{"compound": "VMnIrAl", "space_group": "F-43m, #216", "method": "r2SCAN", "volume [Å^3/atom]": 12.7}
{"compound": "AcSeCl", "space_group": "Pnma, #62", "method": "r²SCAN+rVV10", "shortest Ac–Cl distance [Å]": 3.02, "shortest Ac–Se distance [Å]": 3.18}
{"compound": "CoPuBr6", "space_group": "C2/m, #12", "method": "r²SCAN+U+rVV10 shifted to the HSE06 gap", "refractive index n along [010] at λ = 589 nm": 2.10, "refractive index na at 589 nm": 2.11, "refractive index nc at 589 nm": 2.56}
{"compound": "Ba2Sc2Si2O", "space_group": "I4/mmm, #139", "method": "r²SCAN+rVV10", "density of states at the Fermi energy [per eV per atom]": 0.014}
{"compound": "Sr2CaPt2", "space_group": "P4/mbm, #127", "method": "r2SCAN", "volume [Å^3/atom]": 27.4}
{"compound": "CsYbCoS3", "space_group": "Cmcm, #63", "method": "r²SCAN+rVV10", "Yb-projected spin moment magnitude from a calculation with spin-orbit coupling [μB]": 0.58, "Co-projected spin moment magnitude from a calculation with spin-orbit coupling [μB]": 2.26}
{"compound": "La2Ir2Ge", "space_group": "C2/c, #15", "method": "r2SCAN", "plasma energy ħω_p [eV]": 2.33, "Fermi-surface rms average of vF [×10⁵ m/s]": 2.85, "ρ0 × λ [×10⁻¹⁶ Ω m²]": 27.7, "ħω_p,min [eV]": 2.11, "maximum Drude plasma frequency [eV]": 2.71, "resistivity–mean free path product along the best axis [×10⁻¹⁶ Ω m²]": 21.3}
{"compound": "Ba2Cu3MgF14", "space_group": "P-1, #2", "method": "r2SCAN", "average net Bader charge per Ba atom [e]": 1.76, "average net Bader charge per Cu atom [e]": 1.65, "average net Bader charge per Mg atom [e]": 1.82, "average net Bader charge per F atom [e]": -0.74}
{"compound": "Cr2P3O10", "space_group": "P2_1/m, #11", "method": "r²SCAN+U", "average net Bader charge per Cr atom [e]": 1.81, "average net Bader charge per P atom [e]": 3.89, "average net Bader charge per O atom [e]": -1.53}
{"compound": "TiPd2Au2", "space_group": "P21/m", "method": "r2SCAN", "shortest Ti–Au distance [Å]": 2.73, "shortest Pd–Au distance [Å]": 2.76}
{"compound": "AgTe2", "space_group": "Pnnm, #58", "method": "HSE06", "calculated band gap with SOC [eV]": 0.00}
{"compound": "CrNiB", "space_group": "C2/m, #12", "method": "r2SCAN", "net magnetization [μB per atom]": 0.00}
{"compound": "Ba2Sn3Bi4", "space_group": "P-1, #2", "method": "r²SCAN+rVV10", "density of states at the Fermi energy [per eV per atom]": 0.48}
{"compound": "SrRu2P2", "space_group": "I4/mmm, #139", "method": "r2SCAN", "average net Bader charge per Sr atom [e]": 1.45, "average net Bader charge per Ru atom [e]": -0.16, "average net Bader charge per P atom [e]": -0.57}
{"compound": "Al3BN4", "space_group": "Cm, #8", "method": "r2SCAN", "conduction-band effective mass along b [mₑ]": 0.32, "electron effective mass at 8° from the normal to the ab plane [mₑ]": 0.40, "effective mass mn* for electrons 8° away from the a axis [mₑ]": 1.3}
{"compound": "Zr6RuIn", "space_group": "R-3, #148", "method": "r2SCAN", "real part of the dielectric function at 633 nm": -0.96, "imaginary part of the relative permittivity at 633 nm": 25}
{"compound": "Al2Se3", "space_group": "Cc, #9", "method": "r2SCAN", "VB1–VB2 splitting [eV]": 0.59}
{"compound": "ZrFe4Ga", "space_group": "F-43m, #216", "method": "r2SCAN", "nearest-neighbour spacing d(Fe–Fe) [Å]": 2.44, "shortest Fe–Ga distance [Å]": 2.86, "shortest Zr–Fe distance [Å]": 2.86}
{"compound": "CsTlVS3", "space_group": "P-1", "method": "HSE06", "calculated smallest valence-to-conduction band separation at the same k-point [eV]": 2.07, "calculated band gap with SOC [eV]": 1.89, "calculated smallest same-k valence-to-conduction gap with SOC [eV]": 2.05}
{"compound": "Ba2AsI", "space_group": "R-3m, #166", "method": "r²SCAN+rVV10", "energy above the convex hull [meV/atom]": 0.0, "cohesive energy (E_coh) [eV atom⁻¹]": 4.00, "ρ [g/cm3]": 4.80, "E_form (SOC) [eV atom⁻¹]": -1.750}
{"compound": "Ag9Au2Zn", "space_group": "P4/mmm, #123", "method": "r2SCAN", "real part of the dielectric function at 633 nm": -18, "imaginary part of the relative permittivity at 633 nm": 2.4}
{"compound": "Y5Rh2O12", "space_group": "C2/m, #12", "method": "r2SCAN", "density of states at the Fermi energy [per eV per atom]": 0.25}
{"compound": "PdTe2", "space_group": "Cmce, #64", "method": "r²SCAN+rVV10", "calculated band gap with SOC [eV]": 0.00, "experiment": "PdTe2 (P-3m1): band gap = 0 eV (a metal, no gap)"}
{"compound": "Cs8I4Cl3F", "space_group": "R-3m, #166", "method": "r²SCAN+rVV10", "formation enthalpy [eV atom⁻¹]": -2.07}
{"compound": "KLa(SO4)2·H2O", "space_group": "P3_221, #154", "method": "r2SCAN", "effective hole mass parallel to the ab plane [mₑ]": 8.0}
{"compound": "Hf2Ni6Ga", "space_group": "P-3m1, #164", "method": "r2SCAN", "EFG tensor eigenvalue Vzz for Hf [×10²¹ V/m²]": 2.58, "asymmetry parameter η of the Hf EFG tensor": 0.00, "absolute value of the nuclear quadrupole coupling constant of hafnium [MHz]": 211, "highest-frequency Hf NQR line [MHz]": 45.1, "EFG tensor eigenvalue Vzz for Ni [×10²¹ V/m²]": -2.36, "asymmetry parameter η of the Ni EFG tensor": 0.83}
{"compound": "Sc2TiAl", "space_group": "P4/mmm, #123", "method": "r2SCAN", "volume [Å^3/atom]": 20.3}
{"compound": "Mg2Ga7", "space_group": "P-31m", "method": "r2SCAN", "average net Bader charge per Mg atom [e]": 1.52, "average net Bader charge per Ga atom [e]": -0.43}
{"compound": "ZrRhCu4", "space_group": "F-43m, #216", "method": "r2SCAN", "stiffness coefficient c11 [GPa]": 285, "stiffness coefficient c12 [GPa]": 127, "stiffness coefficient c44 [GPa]": 62.5}
{"compound": "RbAg2ICl6", "space_group": "P1, #1", "method": "r²SCAN+rVV10", "volume [Å^3/atom]": 28.1}
{"compound": "SrNi2Si3", "space_group": "Cmcm, #63", "method": "r2SCAN", "stiffness coefficient c44 [GPa]": 63.8, "stiffness coefficient c55 [GPa]": 60.9, "stiffness coefficient c66 [GPa]": 36.8}
{"compound": "Ca6ZrO8", "space_group": "Fm-3m, #225", "method": "r2SCAN", "electron effective mass for density of states calculations [mₑ]": 1.7, "Nc at 300 K [per cm³]": 5.8e+19, "energy of the next conduction band above the lowest one [eV]": 0.00, "effective mass of holes [mₑ]": 4.1, "hole DOS effective mass [mₑ]": 12, "VB effective density of states at 300 K [per cm³]": 9.9e+20}